formula & symmetry & system & theory & remark & result & lab value \\
\hline
calcium manganese nitride CaMnN$_2$ & #194 & - & GGA-PBE & - & highest spin magnetic moment among all atomic sites 2.840 Bohr magnetons & - \\
cesium vanadium oxide CsVO$_2$ & #64 & - & r2SCAN meta-GGA & - & highest spin magnetic moment among all atomic sites 1.840 Bohr magnetons & - \\
manganese tungsten antimonide MnWSb$_2$ & #164 & pressurized to 1.5 GPa & GGA-PBE & - & highest spin magnetic moment among all atomic sites 2.915 Bohr magnetons & - \\
RuSnSr$_{2}$O$_{6}$ & I4/m, no. 87 & - & r2SCAN meta-GGA & - & highest spin magnetic moment among all atomic sites 1.500 Bohr magnetons & - \\
lithium cobalt fluoride LiCoF$_4$ & #14 & -2% uniaxial deformation along [100] & GGA-PBE & not the ground state & highest spin magnetic moment among all atomic sites 2.939 Bohr magnetons; energy relative to the unstrained structure 0.751 meV per atom; σ$_{uniaxial}$ (tensile > 0) -1.115 GPa & unstrained LiCoF4 (P21/c): ordered moment = 3.62 μB (for Co, 2 K, neutron powder diffraction) \\
hafnium titanium vanadium oxide HfTi$_2$VO$_8$ & #8 & - & PBE+U & - & highest spin magnetic moment among all atomic sites 1.038 Bohr magnetons & - \\
copper cobalt chromium oxide CuCo$_3$Cr$_4$O$_{12}$ & #146 & - & r2SCAN meta-GGA & - & highest spin magnetic moment among all atomic sites 2.630 Bohr magnetons & - \\
Gd$_5$Ni$_9$As$_4$P$_3$ & #174 & - & PBE+U & - & highest spin magnetic moment among all atomic sites 6.900 Bohr magnetons & - \\
vanadium aluminum telluride V$_4$AlTe$_8$ & #216 & - & r2SCAN meta-GGA & - & highest spin magnetic moment among all atomic sites 1.886 Bohr magnetons & - \\
intermetallic Zr$_2$Co$_3$Pd$_3$ & #194 & - & GGA-PBE & - & highest spin magnetic moment among all atomic sites 1.040 Bohr magnetons & - \\
lanthanum cobalt copper antimonide La$_2$CoCuSb$_4$ & #115 & under biaxial strain of +1.5% in the (001) plane, other dimensions fixed & GGA-PBEsol & doubtful & highest spin magnetic moment among all atomic sites 0.593 Bohr magnetons & - \\
Ni9Tl5B4 & P6/mmm & - & GGA-PBE & - & highest spin magnetic moment among all atomic sites 0.000 Bohr magnetons & - \\
AgMnSi2O6 & C2/c & - & PBE+U & - & highest spin magnetic moment among all atomic sites 3.990 Bohr magnetons & - \\
Fe$_6$AlAsN$_2$ & #121 & - & HSE06 hybrid DFT & - & highest spin magnetic moment among all atomic sites 2.586 Bohr magnetons & - \\
titanium nickel germanide TiNiGe & #216 & lattice fixed to that of TiNiSn & GGA-PBEsol & - & highest spin magnetic moment among all atomic sites 0.000 Bohr magnetons; Poisson's ratio ν$_H$ in the Hill approximation 0.185; longitudinal sound velocity v$_l$ (polycrystalline) 5.301 km/s; speed of sound (shear waves, polycrystal) 3.294 km/s; θ$_D$ from the mean sound velocity 422.0 K & - \\
chromium iron oxide CrFeO$_3$ & #155 & +2.25% (11$\bar{2}$0) biaxial strain & GGA-PBE & - & highest spin magnetic moment among all atomic sites 3.482 Bohr magnetons; energy relative to the unstrained structure 9.297 meV per atom; mean in-plane stress σ$_∥$ (positive = tensile) 6.668 GPa & - \\
LiFeC$_2$O$_6$ & #155 & +1.5% strain along [0001], no Poisson relaxation & PBE+U & - & highest spin magnetic moment among all atomic sites 4.221 Bohr magnetons & - \\
molybdenum dioxide (MoO$_2$) & #225 & - & GGA-PBE & - & highest spin magnetic moment among all atomic sites 2.257 Bohr magnetons & - \\
Sr$_4$Co$_6$SeO$_{16}$ & #42 & - & PBE+U & - & highest spin magnetic moment among all atomic sites 2.950 Bohr magnetons & - \\
cesium gallium manganese oxide CsGaMnO$_4$ & #44 & - & PBE+U & - & highest spin magnetic moment among all atomic sites 3.140 Bohr magnetons & - \\
Cs2Cr2V2O9 & P1 & - & r2SCAN meta-GGA & - & highest spin magnetic moment among all atomic sites 2.890 Bohr magnetons & - \\
LiV$_2$OF$_7$ & #8 & - & PBE+U & - & highest spin magnetic moment among all atomic sites 1.030 Bohr magnetons & - \\
Sc2MnS4 & Fd-3m & - & AM05+U & - & highest spin magnetic moment among all atomic sites 4.520 Bohr magnetons & ordered moment = 5.27 μB (cubic spinel, single crystal, for Mn, 1.38 K, single-crystal neutron diffraction refinement) \\
europium hafnium titanium oxide Eu$_2$HfTiO$_6$ & #225 & - & PBE+U & - & highest spin magnetic moment among all atomic sites 6.720 Bohr magnetons & - \\